Simulation summary

Experiment gives InF3 (R-3c) a volume of 15.19 Å³/atom (diffraction). Within AM05, InF<sub>3</sub> (R-3c) is found to have a volume of 16.2 Å^3/atom.
As measured, PtSi (Pnma) has a volume of 14.95 Å³/atom (diffraction). orthorhombic PtSi was studied in MS2, where its volume equals 14.8 Å^3/atom.
Within vdW-DF-cx, zinc-blende BeSe is found to have a volume of 17.2 Å^3/atom.
Experimentally, CaMgC2O6 (R-3) has a volume of 10.69 Å³/atom (diffraction). dolomite CaMgC<sub>2</sub>O<sub>6</sub> was studied in revTPSS, where its volume equals 10.8 Å^3/atom.